At the LDA level, a sheet of hexagonal MoSeTe in P6₃mc, No. 186 (2 layers) (remark: doubtful) shows an ionisation energy of 5.75 eV.
According to PBE0@PBE, trigonal Ga₂AlP₂As(11-20) surface in P3m1, No. 156 (9.8 Å film) has an ionisation energy of 6.09 eV.
According to HSE06, a sheet of rhombohedral cadmium(II) chloride in R-3m, No. 166 (3 layers) has a calculated energy gap of 5.12 eV. When bulk CdCl2 (R-3m) is measured, the band gap is 6.4 eV (single crystal, near-normal-incidence reflectance).
At the PBE level, As substituting for Se in Pb4S3Se in I4/mmm (1 in 4) shows a cell parameter a of 6.047 angstrom, a cell parameter along the c axis of 12.07 angstrom, a mean dopant–neighbour distance over the 6 closest atoms of 2.985 angstrom and a change in average atomic volume of -1.137 %.
According to PBEsol, a neutral Pb-on-Te antisite in PbCdTe2 in R-3m (28-atom cell) has a density of states within about 0.4 eV of the Fermi energy of 0.274 states/eV per atom.
According to LDA, the (001) surface plane of tetragonal lithium hexafluoroplatinate(IV) in P4₂/mnm, No. 136 (4.6 Å film) has a calculated energy gap of 2.34 eV.
At the PBE level, a sheet of monoclinic ordered W₀.₅Mo₀.₅S₁.₂₅Te₀.₇₅ in Cm, No. 8 (2 layers) (remark: doubtful) shows a conduction band minimum below the vacuum level of 3.06 eV.
According to PBEsol, the point defect V_As⁰ (site 1 of 2) in orthorhombic ordered GaAs₀.₇₅Sb₀.₂₅ in Amm2, No. 38 (32-atom cell) has a calculated electronic gap between occupied and empty levels of 0.000 eV.
According to PBEsol, the point defect Cl_O (site 3 of 3) in orthorhombic tantala in Pmmn, No. 59 (5% Cl) has a cell parameter a of 3.859 angstrom, a cell length b of 13.36 angstrom, a cell parameter along the c axis of 3.839 angstrom, a mean dopant–neighbour distance over the 2 closest atoms of 2.451 angstrom and a change in average atomic volume of 2.572 %.
According to SevenNet-0 (machine-learned potential), Ga4AlN5 in Imm2 has an average volume per atom of 11.5 Å³/atom.
At the PET-OMat-S (machine-learned potential) level, monoclinic ordered SnPb₃Se₂.₅Te₁.₅ in Pm, No. 6 shows an enthalpy of formation of -0.47 eV/atom.
At the PBEsol level, CrB-type strontium monosilicide(001) surface (10.1 Å film) shows a calculated energy gap of 0.00 eV.
At the LDA level, the (100) surface of CaMnSi in P4/nmm (5.9 Å film) shows a density of states within about 0.2 eV of the Fermi energy of 0.894 states/eV per atom, a spin polarisation of the electronic states near the Fermi level of 3.33 % and a maximum spin magnetic moment on a single atom of 2.072 μ_B.
At the WC+SOC level, Bi substituting for Sn in Ag3Sn in P-6m2 (25% Bi) shows a density of states within about 0.4 eV of the Fermi energy of 0.309 states/eV per atom.
At the PBE level, monoclinic ordered Hf₀.₅Ti₀.₅MoO₄ in P2, No. 3 shows an enthalpy of formation of -2.46 eV/atom.
According to PBE+D3(BJ), In3GaSe2TeS in P31m has an average volume per atom of 29.2 Å³/atom.
According to PBE, the point defect Ga_Sn in trigonal SnGe₄C in P3m1, No. 156 (1 in 4) has a density of states within about 0.4 eV of the Fermi energy of 0.171 states/eV per atom.
According to PBE+D3(BJ), the point defect Ga_Sn (next to 3 S and 3 Te) in trigonal ordered SnSSe₀.₅Te₀.₅ in P3m1, No. 156 (under +1% of biaxial strain in the (0001) plane (on the ordered crystal's own axes), 25% Ga) has a density of states within about 0.4 eV of the Fermi energy of 0.253 states/eV per atom.
According to HSE06@PBE, a sheet of monoclinic BiSb₃Se₃Te₃ in Pm, No. 6 (1 layer) has a calculated minimum direct band gap of 1.361 eV.
At the r²SCAN+rVV10 level, hexagonal ScCd₃ in P6₃/mmc, No. 194 shows a density of states within about 0.2 eV of the Fermi energy of 0.553 states/eV per atom.
At the PBE level, the point defect V_In⁰ (site 1 of 2) in rhombohedral ordered InGa₀.₅Al₀.₅O₃ in R3, No. 146 (40-atom cell) shows a net spin magnetisation per cell of 2.999 μ_B and a maximum spin magnetic moment on a single atom of 0.413 μ_B.
At the r2SCAN level, orthorhombic ordered Hf₀.₇₅Zr₀.₂₅Al₃ in Amm2, No. 38 shows a mean interatomic distance between hafnium and its 12 nearest neighbouring atoms of 2.884 angstrom.
According to PBEsol+D3(BJ), cubic sulphur in Pm-3m, No. 221 has a density of states within about 0.4 eV of the Fermi energy of 0.437 states/eV per atom.
According to revPBE+D3(BJ), the point defect Sn_Ga in orthorhombic ordered Ga₀.₁₂₅Al₀.₈₇₅ in Cmmm, No. 65 (1 in 4) (remark: doubtful: it includes the strain energy of another functional's geometry) has an energy of substitution of 0.69 eV.